Relaxed structures from a DFT study of interstitial Mn in La2O3 (P-3m1)

They can include metastable forms and reference structures, such as a clean host or a free molecule. Learned potentials proposed many of the starting structures, and made any amorphous part.

A periodic cell (La24MnO36, charge -3, atomic moments summing to 3 μB), relaxed in r2SCAN with forces of up to 0.12 eV/Å left:
61
Lattice="7.8705 0 -6.1266 -3.9353 6.8161 -6.1266 3.9353 6.8161 6.1266" pbc="T T T"
O 5.904 5.496 -8.311
O 1.942 5.725 -8.141
O 3.967 9.11 -7.939
La 5.932 7.727 -7.643
La 3.897 4.527 -7.542
La 1.912 7.961 -7.459
O 4.184 6.598 -6.217
O 7.754 6.613 -6.157
O -0.26 6.746 -6.182
O 7.792 0.104 -6.108
O 5.918 3.257 -6.112
O 6.087 10.548 -6.027
La 4.215 9.263 -5.131
O 1.989 8.058 -4.949
La 3.948 2.251 -4.579
La 7.828 2.278 -4.554
La -1.874 5.648 -4.577
La 5.865 5.783 -4.601
La 7.95 9.257 -4.614
La 5.967 12.586 -4.547
La 2.027 5.736 -4.416
La -0.095 9.025 -4.444
O 6.044 8.113 -4.087
O 0.083 4.43 -3.984
O 3.982 4.487 -3.917
O 7.855 4.523 -3.907
O -2.111 7.914 -3.856
O 4.064 11.427 -3.947
O 5.909 1.194 -3.789
O 7.865 11.445 -3.842
Mn 2.792 8.6 -3.32
O -0.013 2.196 -2.257
O 9.87 5.721 -2.255
O 5.997 5.804 -2.243
O 7.903 9.093 -2.22
O 1.926 12.537 -2.188
O 3.934 2.293 -2.042
O 1.951 5.455 -1.958
O -0.15 9.096 -1.971
O 3.831 9.13 -1.809
La 5.849 8.016 -1.621
La 1.957 1.145 -1.453
La -0.032 4.438 -1.504
La 4.063 4.62 -1.49
La 7.882 4.673 -1.518
La 9.836 7.951 -1.538
La 0.01 11.354 -1.498
La 3.854 11.421 -1.502
La 1.803 7.753 -1.182
O 5.975 3.826 -0.138
O 7.985 6.872 -0.025
O 6.018 10.095 0.023
O 4.041 6.694 0.091
O 1.872 10.409 0.098
O 1.838 3.255 0.161
La 4.027 9.032 1.447
La 1.966 5.599 1.495
La 5.909 5.607 1.534
O 1.981 7.928 1.998
O 3.879 4.489 2.186
O 5.954 7.934 2.198

A periodic cell (La24MnO36, charge -3), relaxed in r2SCAN:
61
Lattice="7.8705 0 -6.1266 -3.9353 6.8161 -6.1266 3.9353 6.8161 6.1266" pbc="T T T"
O 5.944 5.554 -8.341
O 1.952 5.688 -8.156
O 3.949 9.109 -8.013
La 3.937 4.526 -7.559
La 5.89 7.77 -7.615
La 1.906 7.941 -7.506
O 4.217 6.56 -6.226
O -0.274 6.7 -6.192
O 7.836 0.078 -6.087
O 5.922 3.287 -6.134
O 7.728 6.631 -6.142
O 6.044 10.545 -6.042
O 2.019 7.999 -5.145
La 4.068 9.252 -5.07
La 3.953 2.265 -4.568
La -1.914 5.64 -4.604
La 5.883 5.786 -4.59
La 7.906 9.216 -4.62
La 5.944 12.551 -4.55
La 7.894 2.268 -4.526
La 2.071 5.787 -4.434
La 0.085 9.042 -4.412
O 0.083 4.497 -3.974
O 5.981 8.108 -4.036
O 5.918 1.181 -3.857
O 3.979 4.504 -3.91
O 7.858 4.526 -3.895
O -1.991 7.909 -3.852
O 4.025 11.439 -3.911
O 7.862 11.417 -3.853
Mn 2.808 8.457 -3.303
O -0.011 2.207 -2.243
O 9.859 5.731 -2.238
O 5.958 5.813 -2.222
O 7.921 9.085 -2.224
O 1.927 12.517 -2.167
O 3.928 2.3 -2.055
O 1.933 5.528 -1.963
O -0.149 9.077 -1.933
O 3.831 9.069 -1.918
La 5.915 8.024 -1.556
La -0.019 4.441 -1.473
La 4.03 4.62 -1.471
La 7.867 4.665 -1.507
La 9.848 7.956 -1.517
La -0.01 11.354 -1.485
La 3.87 11.408 -1.487
La 1.969 1.141 -1.428
La 1.819 7.833 -1.202
O 5.94 3.841 -0.126
O 7.955 6.878 -0.032
O 6.016 10.047 -0.021
O 1.78 3.306 0.108
O 4.036 6.693 0.107
O 1.876 10.396 0.101
La 1.964 5.622 1.499
La 4.013 9.056 1.487
La 5.893 5.627 1.557
O 1.976 7.944 2.032
O 3.87 4.497 2.2
O 5.951 7.954 2.216

A periodic cell (La24MnO36, charge -4, atomic moments summing to 2 μB), relaxed in r2SCAN:
61
Lattice="7.8705 0 -6.1266 -3.9353 6.8161 -6.1266 3.9353 6.8161 6.1266" pbc="T T T"
Mn 1.845 6.81 -9.146
O 6.025 5.799 -8.348
O 3.94 9.282 -8.229
La 4.087 4.618 -7.759
La 5.869 8.019 -7.66
O 1.993 5.68 -7.446
La 1.982 8.132 -7.313
O 6 3.635 -6.233
O 4.267 6.92 -6.063
O 6.029 10.004 -6.105
O -0.241 6.93 -5.992
La 5.983 12.369 -5.005
La 1.949 5.649 -4.805
O 5.829 1.141 -4.718
La 5.909 5.682 -4.694
La 3.788 2.218 -4.583
La -1.981 5.72 -4.607
La 4.082 8.999 -4.646
La 7.971 9.042 -4.554
La -0.048 9.122 -4.646
La 7.848 2.249 -4.523
O 1.988 7.953 -4.189
O 3.893 4.544 -4.109
O 3.97 11.204 -4.057
O 0.077 4.575 -4.047
O 7.848 11.264 -4.022
O 7.876 4.576 -3.927
O 6.008 7.944 -3.889
O -1.98 8.06 -3.935
O 1.952 5.719 -2.299
O 5.813 5.691 -2.291
O 3.92 9.033 -2.251
O 3.876 2.425 -2.174
O 0.047 9.074 -2.247
O 1.997 12.359 -2.184
O 0.109 2.24 -2.076
O 9.838 5.702 -1.958
O 7.841 9.089 -2.044
La 0.003 4.529 -1.571
La 3.886 4.617 -1.559
La 1.964 7.925 -1.567
La 3.969 11.317 -1.617
La 2.053 1.028 -1.507
La 7.758 4.669 -1.52
La 5.884 7.947 -1.465
La 0.04 11.328 -1.498
La 9.882 8.094 -1.43
O 5.785 3.675 -0.066
O 7.534 6.733 -0.082
O 3.798 6.811 -0.062
O 1.986 10.1 -0.054
O 0.267 13.525 -0.081
O 0.126 6.817 0.01
O 2.01 3.503 0.075
O 5.768 9.955 0.1
La 5.974 5.638 1.535
La 1.968 5.657 1.53
La 3.867 9.103 1.551
O 3.915 4.572 2.235
O 5.795 7.89 2.21
O 1.998 7.824 2.285

A periodic cell (La24MnO36, charge -5, atomic moments summing to 2.8 μB), relaxed in r2SCAN with forces of up to 0.11 eV/Å left:
61
Lattice="7.8705 0 -6.1266 -3.9353 6.8161 -6.1266 3.9353 6.8161 6.1266" pbc="T T T"
O 5.884 5.599 -8.352
O 2.053 5.887 -8.066
O 4.024 9.031 -7.925
La 6.113 7.87 -7.688
La 1.825 8.146 -7.662
La 3.902 4.577 -7.631
O 6.291 9.983 -6.207
O 7.839 0.232 -6.063
O 2.138 3.384 -6.088
O 5.97 3.388 -6.06
O -0.073 7.041 -6.124
O 4.187 6.532 -6.044
La 4.174 8.819 -5.125
O 3.907 11.252 -5.096
La 3.904 2.284 -4.605
La 1.99 5.674 -4.642
La -1.923 5.782 -4.599
La 0.119 9.047 -4.572
La 7.89 9.159 -4.586
La 7.773 2.308 -4.49
La 5.927 5.526 -4.536
La 5.833 12.428 -4.422
O 0.006 4.477 -4.13
O 2.178 7.891 -4.085
O 6.026 7.787 -4.004
O 7.899 11.489 -3.975
O 5.857 1.071 -3.908
O 3.894 4.571 -3.929
O 7.985 4.557 -3.865
O -2.045 8.062 -3.933
Mn 3.841 10.407 -3.317
O -0.061 2.338 -2.247
O 3.748 2.291 -2.228
O 2.024 5.633 -2.238
O 0.097 9.117 -2.222
O 7.985 9.148 -2.2
O 9.83 5.664 -2.007
O 5.912 5.794 -2.046
O 1.852 12.652 -1.991
O 3.909 9.089 -1.923
La 0.039 4.602 -1.587
La 1.97 7.904 -1.606
La 5.985 8.104 -1.574
La 3.976 4.545 -1.505
La 1.858 1.237 -1.447
La 7.807 4.581 -1.406
La 9.848 7.944 -1.432
La 0.026 11.307 -1.444
La 3.951 11.542 -1.246
O 5.521 3.334 -0.088
O 0.088 6.718 -0.09
O 7.867 7.137 -0.064
O 1.859 3.494 -0.041
O 3.804 6.777 0.065
O 1.843 10.194 0.101
La 3.87 9.019 1.446
La 1.983 5.672 1.524
La 5.875 5.647 1.662
O 3.894 4.565 2.24
O 1.967 7.898 2.211
O 5.821 7.937 2.157

A periodic cell (La24MnO36, charge -5), relaxed in r2SCAN:
61
Lattice="7.8705 0 -6.1266 -3.9353 6.8161 -6.1266 3.9353 6.8161 6.1266" pbc="T T T"
O 5.954 5.639 -8.424
O 2.087 5.924 -8.037
O 3.936 9.105 -7.95
La 3.916 4.578 -7.68
La 5.961 7.874 -7.604
La 1.809 8.114 -7.569
O 6.238 9.987 -6.25
O -0.154 7.088 -6.158
O 2.266 3.396 -6.065
O 6.063 3.398 -6.081
O 4.196 6.509 -6.051
O 7.901 0.344 -6.042
O 3.938 11.307 -5.085
La 4.055 8.911 -4.961
La 2.086 5.557 -4.699
La -1.976 5.764 -4.696
La 3.903 2.242 -4.62
La 5.96 5.59 -4.571
La 0.093 9.072 -4.588
La 7.839 9.182 -4.592
La 7.86 2.281 -4.522
La 5.812 12.468 -4.375
O 0.001 4.536 -4.202
O 2.021 7.755 -4.151
O 6.026 7.782 -3.971
O 7.896 11.517 -4.011
O 4.01 4.526 -3.868
O -1.998 7.99 -3.883
O 5.896 1.224 -3.813
O 7.911 4.508 -3.801
Mn 3.951 10.486 -3.221
O -0.034 2.35 -2.332
O 1.943 5.649 -2.296
O 3.811 2.349 -2.223
O 0.004 8.925 -2.226
O 8.047 9.157 -2.207
O 5.938 5.727 -2.02
O 9.881 5.682 -2.043
O 1.759 12.684 -1.975
La 2.037 7.99 -1.673
O 4.007 9.042 -1.749
La 0.013 4.56 -1.577
La 6.047 8.105 -1.581
La 1.889 1.252 -1.508
La 0.044 11.196 -1.506
La 3.927 4.622 -1.449
La 9.909 7.953 -1.45
La 7.907 4.644 -1.337
La 3.894 11.524 -1.267
O 5.507 3.375 -0.081
O -0.026 6.623 -0.051
O 8.005 7.134 -0.069
O 1.821 3.49 -0.03
O 3.67 6.717 0.043
O 1.782 10.163 0.078
La 3.864 9.009 1.386
La 1.929 5.69 1.528
La 5.891 5.519 1.709
O 5.837 7.923 2.099
O 3.814 4.517 2.217
O 1.961 7.918 2.177

A periodic cell (La24MnO36, charge +3, atomic moments summing to 3.8 μB), relaxed in r2SCAN:
61
Lattice="7.8705 0 -6.1266 -3.9353 6.8161 -6.1266 3.9353 6.8161 6.1266" pbc="T T T"
O 6.077 5.556 -8.322
O 3.955 9.118 -8.3
O 1.971 5.773 -8.148
La 3.983 4.474 -7.792
La 1.882 8.153 -7.803
La 5.922 7.912 -7.598
O -0.09 7.003 -6.176
O 5.64 3.437 -6.127
O 4.13 6.823 -6.103
O 7.83 6.929 -6.113
O 5.871 10.248 -6.108
La 2.012 5.97 -5.398
La 3.883 2.296 -4.717
La 7.904 9.067 -4.694
La 7.968 2.186 -4.552
La -1.795 5.616 -4.571
La -0.04 9.056 -4.56
La 3.965 9.113 -4.637
La 5.904 12.52 -4.62
O 0.393 4.532 -4.456
La 5.652 5.705 -4.438
O 7.75 4.583 -4.131
O 7.92 11.444 -4.086
O 5.857 1.173 -3.989
O 1.994 7.822 -4.022
O 5.897 7.934 -3.951
O -1.958 7.821 -3.859
O 3.973 11.39 -3.943
O 3.302 4.653 -3.846
Mn 1.634 4.088 -3.097
O 0.382 2.91 -2.347
O 7.923 9.07 -2.334
O 3.852 2.447 -2.242
O 9.833 5.659 -2.167
O 3.893 9.05 -2.193
O 5.818 5.627 -2.135
O 0.031 9.088 -2.147
O 1.982 12.488 -2.14
O 1.801 5.383 -1.742
La 1.942 7.834 -1.617
La 5.964 7.998 -1.554
La 3.912 11.286 -1.557
La 1.969 1.148 -1.477
La 7.875 4.552 -1.509
La 9.819 7.94 -1.501
La 0.015 11.344 -1.491
La 4.002 4.563 -1.176
La -0.238 4.634 -0.781
O 6.093 10.086 -0.269
O -0.027 0.274 -0.166
O 7.953 6.893 -0.093
O 5.915 3.418 -0.038
O 3.89 6.808 0.019
O 2.011 10.142 0.007
O 2.01 3.215 0.263
La 3.88 8.974 1.268
La 1.989 5.681 1.592
La 5.925 5.71 1.581
O 5.871 7.969 2.131
O 3.97 4.566 2.173
O 2.079 7.949 2.238

A periodic cell (La24MnO36, atomic moments summing to 2.9 μB), relaxed in r2SCAN:
61
Lattice="7.8705 0 -6.1266 -3.9353 6.8161 -6.1266 3.9353 6.8161 6.1266" pbc="T T T"
O 2.006 5.654 -8.356
O 3.926 9.131 -8.32
La 3.978 4.586 -7.738
O 6.013 5.723 -7.579
La 1.951 7.942 -7.647
La 5.83 8.115 -7.446
O 0.055 6.9 -6.283
O 5.84 10.309 -6.235
O 5.973 3.187 -6.093
O 1.907 3.469 -6.137
O 3.763 6.951 -6.125
La -2.169 5.568 -5.264
La 5.936 5.694 -4.761
La 3.985 2.295 -4.697
La 5.875 12.497 -4.666
La 7.865 2.192 -4.593
La 1.976 5.705 -4.628
La -0.057 9.021 -4.614
La 3.876 9.1 -4.638
La 7.952 9.059 -4.619
O 7.885 4.534 -4.118
O 3.985 4.585 -4.078
O 5.905 7.973 -4.107
O 5.887 1.101 -3.95
O 1.952 7.986 -3.965
O 3.918 11.375 -3.964
O 7.872 11.37 -4.028
O -0.048 4.613 -3.849
O -1.987 7.772 -3.796
Mn -0.949 6.202 -3.274
O 3.965 2.335 -2.277
O 5.929 5.73 -2.294
O 9.807 5.7 -2.266
O 0.07 2.291 -2.195
O -0.065 9.121 -2.162
O 3.949 9.069 -2.22
O 7.863 9.117 -2.18
O 2.063 5.608 -2.119
O 1.948 12.477 -2.092
La 2.057 1.181 -1.611
La 4.04 4.552 -1.561
La 7.853 4.591 -1.582
La 5.899 7.955 -1.568
La -0.094 11.348 -1.628
La 4.007 11.335 -1.584
La 1.92 7.929 -1.543
La 9.878 7.978 -1.512
La 0.162 4.419 -1.306
O 5.91 3.47 -0.055
O 2.005 3.235 -0.008
O 4.023 6.817 0.005
O 7.858 6.786 -0.046
O 11.676 6.865 -0.037
O 2.015 10.094 -0.021
O 0.26 6.96 0.137
La 5.892 5.689 1.48
La 1.999 5.758 1.471
La 3.97 9.138 1.5
O 3.937 4.513 2.122
O 5.944 7.958 2.123
O 2.053 7.995 2.216

A periodic cell (La24MnO36, atomic moments summing to 2.9 μB), relaxed in r2SCAN with forces of up to 0.22 eV/Å left:
61
Lattice="7.8705 0 -6.1266 -3.9353 6.8161 -6.1266 3.9353 6.8161 6.1266" pbc="T T T"
O 1.963 5.685 -8.318
O 5.888 5.722 -8.257
O 3.926 9.051 -8.276
La 3.93 4.59 -7.635
La 1.966 7.915 -7.623
La 5.912 7.975 -7.597
O 5.857 3.381 -6.18
O 3.941 6.789 -6.165
O 1.936 3.451 -6.087
O 7.827 6.632 -6.107
O -0.024 6.821 -6.134
O 1.905 10.181 -6.118
O 5.694 10.294 -6.114
La 1.95 5.573 -4.654
La 3.927 2.236 -4.629
La 7.874 2.235 -4.593
La 5.869 5.655 -4.625
La 0.006 9.113 -4.565
La 3.902 9.093 -4.628
La 7.772 9.103 -4.55
La 5.865 12.487 -4.617
La -1.924 5.712 -4.543
O 5.903 1.118 -3.964
O 3.946 4.497 -3.978
O 7.814 4.475 -3.974
O 1.964 7.854 -3.996
O 5.864 7.929 -3.98
O 3.876 11.373 -3.979
O -1.934 8 -3.884
O 7.863 11.385 -3.943
O 0.013 4.58 -3.814
O 3.951 2.218 -2.194
O 1.999 5.448 -2.184
O 5.867 5.669 -2.169
O 9.579 5.808 -2.247
O 3.941 9.064 -2.205
O 1.902 12.542 -2.196
O -0.023 2.24 -2.148
O 7.786 9.126 -2.145
O 0.06 9.156 -2.11
La 2.165 7.602 -1.633
La 3.937 11.396 -1.568
La -0.245 11.748 -1.629
La 1.98 1.16 -1.493
La 3.975 4.432 -1.502
La -0.049 4.5 -1.461
La 7.793 4.504 -1.502
La 5.874 7.93 -1.498
La 9.761 8.061 -1.506
Mn 1.23 9.832 -0.799
O 3.931 6.799 -0.093
O 11.704 6.846 -0.056
O 1.974 3.303 0.017
O 7.794 6.846 0.039
O 2.492 10.569 0.246
La 1.824 5.73 1.469
La 5.862 5.711 1.515
La 3.935 9.124 1.564
O 3.82 4.628 2.118
O 1.914 8.013 2.166
O 5.894 7.959 2.168

A periodic cell (La24MnO36, charge +2, atomic moments summing to 4.7 μB), relaxed in r2SCAN with forces of up to 0.24 eV/Å left:
61
Lattice="7.8705 0 -6.1266 -3.9353 6.8161 -6.1266 3.9353 6.8161 6.1266" pbc="T T T"
O 2.045 5.639 -8.367
O 3.952 9.111 -8.299
O 6.121 5.807 -7.772
La 4.041 4.611 -7.717
La 1.931 7.941 -7.685
La 5.737 8.118 -7.277
O 0.051 6.871 -6.313
O 5.922 10.308 -6.208
O 5.992 3.243 -6.14
O 1.874 3.488 -6.094
O 3.794 6.896 -6.15
La -2.132 5.582 -5.269
La -0.022 9.097 -4.775
La 3.977 2.276 -4.701
La 2.018 5.658 -4.723
La 5.965 5.694 -4.678
La 5.921 12.479 -4.667
La 7.918 2.143 -4.552
La 3.81 9.092 -4.577
La 7.941 9.078 -4.576
O 7.893 4.502 -4.084
O 3.977 4.579 -4.058
O 5.866 7.986 -4.094
O 5.898 1.103 -3.975
O -0.19 4.824 -3.955
O -1.895 7.635 -3.981
O 1.884 7.915 -3.956
O 3.912 11.38 -3.99
O 8.015 11.437 -3.984
Mn -0.494 6.577 -3.014
O 3.939 2.332 -2.287
O 5.908 5.721 -2.262
O 0.058 2.313 -2.23
O 1.867 5.643 -2.174
O 9.83 5.666 -2.234
O -0.122 8.862 -2.237
O 3.931 9.086 -2.208
O 7.851 9.14 -2.144
O 1.915 12.435 -2.055
La -0.104 11.216 -1.678
La 2.027 1.155 -1.65
La 3.946 4.58 -1.608
La 7.849 4.601 -1.561
La 4.022 11.364 -1.606
La 1.994 7.941 -1.462
La 5.898 7.963 -1.547
La 9.863 7.953 -1.499
La 0.097 4.328 -1.204
O 7.859 6.781 -0.066
O 1.997 3.237 -0.037
O 5.835 3.429 -0.021
O 3.937 6.822 -0.046
O 11.716 6.827 -0.021
O 1.942 10.11 -0.026
O 0.219 6.953 0.192
La 5.882 5.683 1.463
La 1.983 5.776 1.5
La 3.946 9.196 1.513
O 3.933 4.487 2.122
O 5.908 7.951 2.087
O 2.044 8.006 2.235

A periodic cell (La24MnO36, charge -5), relaxed in r2SCAN with forces of up to 0.12 eV/Å left:
61
Lattice="7.8705 0 -6.1266 -3.9353 6.8161 -6.1266 3.9353 6.8161 6.1266" pbc="T T T"
O 5.922 5.546 -8.34
O 1.925 5.692 -8.128
O 3.939 9.082 -7.929
La 3.895 4.504 -7.564
La 5.86 7.737 -7.555
La 1.876 7.939 -7.448
O 4.188 6.484 -6.188
O -0.323 6.779 -6.191
O 7.821 0.144 -6.064
O 2.223 3.245 -6.062
O 5.926 3.245 -6.15
O 7.733 6.536 -6.14
O 6.051 10.61 -6.049
O 2.045 7.972 -5.059
La 4.051 9.277 -4.947
La 7.938 9.259 -4.687
La 3.965 2.235 -4.589
La -1.912 5.674 -4.61
La 5.896 5.765 -4.572
La 5.968 12.599 -4.553
La 7.888 2.257 -4.508
La 2.14 5.742 -4.406
La 0.103 9.018 -4.354
O 6.071 8.096 -4.142
O 0.076 4.501 -4.035
O 4.04 11.547 -3.956
O 4.049 4.452 -3.892
O 7.878 4.494 -3.857
O 7.862 11.439 -3.857
O 5.931 1.193 -3.781
O -2.013 7.913 -3.802
Mn 2.762 8.413 -3.187
O -0.034 2.204 -2.332
O 9.86 5.752 -2.289
O 7.928 9.086 -2.285
O 6.067 5.778 -2.206
O 1.832 12.619 -2.199
O 3.927 2.311 -2.031
O 1.924 5.404 -1.981
O -0.24 9.056 -1.894
La 5.85 8.001 -1.668
La 9.836 7.962 -1.568
O 3.937 9.168 -1.631
La 3.744 11.414 -1.569
La -0.044 4.412 -1.505
La 7.93 4.633 -1.456
La 4.074 4.665 -1.492
La -0.005 11.326 -1.54
La 1.946 1.201 -1.442
La 1.864 7.826 -1.244
O 5.942 3.807 -0.104
O 8.073 6.899 -0.032
O 1.648 3.263 0.08
O 4.096 6.666 0.1
O 1.817 10.509 0.07
La 1.915 5.631 1.445
La 4.059 9.066 1.383
La 5.851 5.606 1.547
O 1.99 7.959 1.923
O 3.798 4.471 2.133
O 5.951 7.963 2.182

A periodic cell (La24MnO36, charge -5, atomic moments summing to 1.7 μB), relaxed in r2SCAN:
61
Lattice="7.8705 0 -6.1266 -3.9353 6.8161 -6.1266 3.9353 6.8161 6.1266" pbc="T T T"
O 5.878 5.476 -8.327
O 1.923 5.709 -8.111
O 3.951 9.088 -7.928
La 5.894 7.699 -7.61
La 3.88 4.509 -7.548
La 1.894 7.951 -7.439
O 4.192 6.528 -6.2
O -0.289 6.773 -6.196
O 7.788 0.153 -6.107
O 5.915 3.236 -6.13
O 7.723 6.525 -6.149
O 6.046 10.641 -6.037
O 2.065 8.008 -4.998
La 4.102 9.288 -5.017
La 7.945 9.286 -4.682
La 3.954 2.24 -4.582
La -1.861 5.674 -4.579
La 5.881 5.781 -4.586
La 7.849 2.279 -4.538
La 5.971 12.611 -4.545
La 2.07 5.739 -4.385
La 0.043 8.977 -4.325
O 0.092 4.415 -4.06
O 6.084 8.112 -4.12
O 4.026 4.464 -3.903
O 7.867 4.507 -3.872
O 4.061 11.531 -3.93
O 7.856 11.455 -3.857
O 5.917 1.201 -3.768
O -2.091 7.931 -3.835
Mn 2.855 8.479 -3.203
O -0.028 2.195 -2.323
O 9.857 5.76 -2.297
O 7.925 9.1 -2.278
O 6.059 5.794 -2.219
O 1.87 12.605 -2.189
O 3.93 2.304 -2.032
O 1.967 5.39 -1.98
O -0.244 9.111 -1.867
La 5.883 8.006 -1.659
La 9.84 7.969 -1.569
O 3.894 9.126 -1.622
La -0.033 4.436 -1.539
La 4.088 4.647 -1.493
La 7.931 4.641 -1.482
La -0.006 11.367 -1.517
La 3.769 11.418 -1.543
La 1.944 1.198 -1.443
La 1.798 7.794 -1.254
O 5.972 3.814 -0.123
O 8.049 6.904 -0.041
O 6.133 10.045 0.04
O 1.685 3.265 0.088
O 4.078 6.626 0.112
O 1.82 10.516 0.075
La 1.931 5.613 1.444
La 4.044 9.015 1.368
La 5.864 5.58 1.555
O 1.974 7.951 1.923
O 3.812 4.463 2.165
O 5.952 7.941 2.181

A periodic cell (La24MnO36, charge -5, atomic moments summing to 2.7 μB), relaxed in r2SCAN:
61
Lattice="7.8705 0 -6.1266 -3.9353 6.8161 -6.1266 3.9353 6.8161 6.1266" pbc="T T T"
O 5.896 5.489 -8.316
O 1.888 5.813 -8.114
O 3.979 9.105 -7.928
La 3.82 4.524 -7.615
La 5.881 7.689 -7.545
La 1.913 8.03 -7.399
O 7.787 6.351 -6.204
O 4.127 6.513 -6.199
O 7.828 0.163 -6.117
O 5.959 3.238 -6.113
O 2.195 3.308 -6.123
O -0.239 6.909 -6.123
O 6.002 10.666 -6.031
La 4.21 9.3 -4.919
O 2.11 8.083 -4.844
La 7.933 9.365 -4.664
La 3.952 2.224 -4.629
La -1.84 5.706 -4.591
La 5.919 5.669 -4.635
La 7.861 2.257 -4.526
La 2.085 5.74 -4.463
La 5.936 12.629 -4.516
O 6.143 7.969 -4.343
La 0.005 8.936 -4.311
O 0.109 4.432 -4.101
O 3.948 11.627 -4.012
O 4.016 4.463 -3.944
O 7.889 11.562 -3.883
O 5.93 1.238 -3.757
O 7.865 4.469 -3.83
O -2.067 7.949 -3.77
Mn 2.883 8.635 -3.071
O -0.027 2.166 -2.353
O 9.866 5.751 -2.274
O 7.967 9.092 -2.306
O 6.027 5.835 -2.241
O 1.9 12.573 -2.177
O 3.918 2.296 -2.088
O 1.969 5.387 -2.085
La 5.836 8.111 -1.812
O -0.175 9.054 -1.738
La -0.029 4.398 -1.582
La 9.847 7.961 -1.569
La 3.856 11.368 -1.617
La 1.954 1.179 -1.487
La 4.077 4.621 -1.535
La 7.906 4.667 -1.455
La 0.005 11.364 -1.461
O 3.739 9.043 -1.286
La 1.777 7.632 -1.172
O 5.929 3.789 -0.15
O 8.106 6.945 -0.052
O 1.758 3.256 0.101
O 3.929 6.466 0.13
O 1.789 10.577 0.135
La 4.004 9.042 1.294
La 1.951 5.552 1.487
La 5.796 5.607 1.536
O 1.94 7.935 1.813
O 5.925 7.933 2.105
O 3.845 4.397 2.26

A periodic cell (La24MnO36, charge -4, atomic moments summing to 2.1 μB), relaxed in r2SCAN:
61
Lattice="7.8705 0 -6.1266 -3.9353 6.8161 -6.1266 3.9353 6.8161 6.1266" pbc="T T T"
O 5.96 5.638 -8.428
O 2.134 5.871 -8.035
O 3.947 9.082 -7.963
La 5.998 7.874 -7.659
La 3.97 4.556 -7.642
La 1.762 8.091 -7.645
O 6.237 9.937 -6.264
O -0.135 7.081 -6.161
O 2.24 3.404 -6.059
O 6.062 3.436 -6.125
O 7.863 0.278 -6.027
O 4.222 6.519 -6.043
La 4.069 8.833 -5.085
O 3.955 11.249 -5.037
La 2.093 5.561 -4.679
La -2.011 5.742 -4.688
La 3.873 2.211 -4.586
La 7.899 2.301 -4.558
La 5.968 5.594 -4.557
La 0.105 9.076 -4.618
La 7.835 9.158 -4.586
La 5.803 12.549 -4.36
O 0 4.566 -4.173
O 2.07 7.796 -4.125
O 7.861 11.48 -3.969
O 5.948 1.276 -3.864
O 4.018 4.537 -3.872
O 5.968 7.814 -3.941
O -1.969 7.987 -3.915
O 7.924 4.519 -3.802
Mn 3.919 10.383 -3.264
O -0.048 2.344 -2.299
O 1.952 5.658 -2.284
O 0.062 8.954 -2.254
O 3.77 2.409 -2.209
O 7.976 9.128 -2.195
O 5.949 5.724 -2.017
O 9.865 5.679 -2.037
O 1.753 12.62 -1.964
O 3.973 9.115 -1.789
La 0.019 4.55 -1.563
La 2.026 7.934 -1.622
La 1.904 1.217 -1.533
La 6.014 8.06 -1.53
La 0 11.213 -1.486
La 3.936 4.619 -1.436
La 9.885 7.959 -1.444
La 7.893 4.615 -1.341
La 3.928 11.601 -1.284
O 5.549 3.335 -0.107
O 0.011 6.678 -0.053
O 7.953 7.102 -0.065
O 1.84 3.496 -0.003
O 3.69 6.76 0.009
O 1.767 10.193 0.099
La 3.831 9.068 1.4
La 1.955 5.688 1.547
La 5.933 5.616 1.735
O 5.746 7.951 2.089
O 3.866 4.531 2.219
O 1.947 7.925 2.19

A periodic cell (La24MnO36, charge -4, atomic moments summing to 1.3 μB), relaxed in r2SCAN with forces of up to 0.11 eV/Å left:
61
Lattice="7.8705 0 -6.1266 -3.9353 6.8161 -6.1266 3.9353 6.8161 6.1266" pbc="T T T"
O 5.958 5.641 -8.42
O 2.126 5.855 -8.028
O 3.948 9.081 -7.982
La 6.002 7.88 -7.659
La 1.759 8.082 -7.656
La 3.971 4.554 -7.632
O 6.241 9.943 -6.272
O -0.116 7.077 -6.16
O 2.224 3.4 -6.05
O 6.055 3.44 -6.133
O 7.864 0.274 -6.027
O 4.215 6.517 -6.046
La 4.03 8.843 -5.108
O 3.973 11.264 -5.073
La 2.092 5.56 -4.667
La -2.013 5.739 -4.679
La 3.864 2.207 -4.586
La 7.903 2.301 -4.557
La 5.958 5.601 -4.557
La 0.115 9.075 -4.613
La 7.822 9.156 -4.585
La 5.813 12.55 -4.37
O 0 4.565 -4.155
O 2.067 7.783 -4.098
O 7.866 11.477 -3.96
O 5.946 1.278 -3.875
O 4.017 4.533 -3.868
O 5.952 7.816 -3.934
O -1.964 7.988 -3.916
O 7.923 4.527 -3.818
Mn 3.97 10.371 -3.286
O -0.048 2.343 -2.29
O 1.954 5.653 -2.273
O 0.069 8.957 -2.251
O 3.766 2.406 -2.21
O 7.961 9.124 -2.192
O 5.944 5.719 -2.018
O 9.867 5.686 -2.045
O 1.763 12.613 -1.948
O 3.981 9.146 -1.819
La 0.017 4.55 -1.556
La 2.029 7.929 -1.61
La 1.903 1.214 -1.527
La 6.009 8.044 -1.522
La -0.002 11.215 -1.486
La 3.935 4.61 -1.431
La 7.897 4.616 -1.356
La 9.88 7.964 -1.442
La 3.914 11.61 -1.258
O 5.558 3.321 -0.111
O 0.016 6.694 -0.057
O 7.942 7.106 -0.075
O 1.842 3.496 -0.003
O 3.685 6.78 -0.011
O 1.774 10.202 0.104
La 3.832 9.069 1.416
La 1.958 5.692 1.546
La 5.954 5.598 1.735
O 5.743 7.942 2.099
O 3.869 4.537 2.212
O 1.943 7.929 2.195
